Pt3Ag2 (P1), Mg substituting for Ag (site 3 of 4), 1 in 12 | HSE06 hybrid DFT (remark: doubtful: it includes the strain energy of another functional's geometry) | ΔE_sub: -2.36 eV
silicon carbide (SiC) (P3m1, no. 156), Ge_C (site 1 of 5), sublattice concentration 1/35 | DFT (PBEsol) | ΔE_sub: 4.07 eV
Cs2WO2F4(010) (C2/m, no. 12), 6.1 Å thick | HSE06 hybrid DFT | calculated minimum direct band gap: 4.453 eV
Mo2SeTe3 (P1, no. 1), P_Se (site 1 of 2), sublattice concentration 1/4 | r2SCAN+rVV10 | ΔE_sub: 1.13 eV
ScTi4Ir5(110) (P4/mmm, no. 123), 6.2 Å thick | HSE06 hybrid DFT | N(E) within ~0.2 eV of E_F: 0.506 states/eV per atom
Y9In3N2 (P-3m1, no. 164), Cl_N, sublattice concentration 1/4 | HISS | N(E) within ~0.4 eV of E_F: 0.652 states/eV per atom
β-TaNO (P21/c), (110) surface, 10.5 Å film | DFT (PBEsol) | surface energy: 1.85 J/m^2
Y2ZnSn (P-1, no. 2), In_Sn, sublattice concentration 1/8 | BEEF-vdW | N(E) within ~0.4 eV of E_F: 0.982 states/eV per atom
CoPt2Ni(11-20) (R-3m, no. 166), 8.0 Å thick | DFT (PBEsol) | work function φ: 5.03 eV
Ag3PtF7 (Cm, no. 8), neutral Pt_i, 33-atom simulation cell | LC-ωPBE | calculated widest gap in the density of states around E_F: 7.371 eV | calculated electronic gap between occupied and empty levels: 7.371 eV
YAsSe (Pnma), (010) surface, 3.9 Å film | vdW-DF | electron affinity: 4.85 eV
PbCuF4(010) (C2/m, no. 12), 11.5 Å thick | DFT (PBEsol) (remark: doubtful: the cells may differ in a second way, such as a distortion that only some of them made, so their differences needn't come from the stated change) | surface energy: 0.31 J/m^2
Mn3Ga4 (R-3m), (10-11) surface, 7.1 Å film | HSE06 hybrid DFT | net magnetic moment μ: 1.70 μB per atom
Ta2V2Si4AsP3 (I4mm) | SevenNet-0 (machine-learned potential) | ΔE_f: -0.52 eV per atom
Ru3PtPd2Si3 (Pm), Zn substituting for Pt, 1 in 4 | DFT (PBEsol) | N(E) within ~0.4 eV of E_F: 0.705 states/eV per atom
CsCl-type rhodium aluminide | r2SCAN meta-GGA | K_0: 216 GPa
Mg4Pt2PdAg (R-3m, no. 166) | r2SCAN meta-GGA | ΔE_f: -0.70 eV per atom
C15 PuPt2, neutral Pt_Pu, platinum-rich, 24 atoms/cell | r2SCAN meta-GGA (remark: doubtful: it includes the strain energy of another functional's geometry) | defect formation enthalpy ΔH_f: -1.91 eV
Co2HfSi2 (I4/mmm), Ti substituting for Hf, 1 in 5 | optPBE-vdW | N(E) within ~0.4 eV of E_F: 0.570 states/eV per atom
potassium difluoroiodate (KIO2F2) (Pca21, no. 29) | HSE06 hybrid DFT | mean atomic volume: 18.3 Å³/atom [observed: volume = 17.53 Å³/atom (diffraction)]
W3PN2 (R32) | DFT (PBEsol) | mean atomic volume: 11.7 Å³/atom
TaGe2 (Fmmm) | DFT (PBEsol) | N(E) within ~0.4 eV of E_F: 0.279 states/eV per atom
HgZnSe2 (P3m1, no. 156), neutral V_Se (site 6 of 8), 48-atom simulation cell | r2SCAN meta-GGA | mean outward NN displacement Δr around the defect: -0.047 Å | maximum host-atom displacement Δr_max: 1.742 Å
TaWCo4(10-10) (P63mc, no. 186), 4.0 Å thick | EAM (force field) | surface energy: 2.45 J/m^2
Y5Si3 (I4/mcm, no. 140), neutral V_Y (8-fold site), 32-atom simulation cell | r2SCAN meta-GGA | N(E) within ~0.4 eV of E_F: 0.847 states/eV per atom
CsCdAs(100) (P4/nmm, no. 129), 11.5 Å thick | DFT (PBEsol) | electron affinity: 2.70 eV
MgNi2O4 (Cmcm) | r2SCAN meta-GGA | N(E) within ~0.4 eV of E_F: 0.217 states/eV per atom | DOS spin polarization near E_F: 98.04 % | largest local spin magnetic moment μ_spin: 0.947 μ_B
MnGaB (Cmmm), (100) surface, 8.4 Å film | MACE-MPA-0 (machine-learned potential) | surface energy: 2.11 J/m^2
Zn3CdGe4N8 (P1) | r2SCAN meta-GGA | electron effective mass: 0.18 m_e
CdZn4Se4Te (I-4m2, no. 119) | DFT (PBEsol) | Debye temperature from elastic constants: 240.1 K
MoCoGe (Pnma), (001) surface, 10.4 Å film | DFT (PBEsol) | work function φ: 4.49 eV
IrNi3Se8 (P-3m1, no. 164) | r2SCAN+rVV10 | ΔE_f: -0.35 eV per atom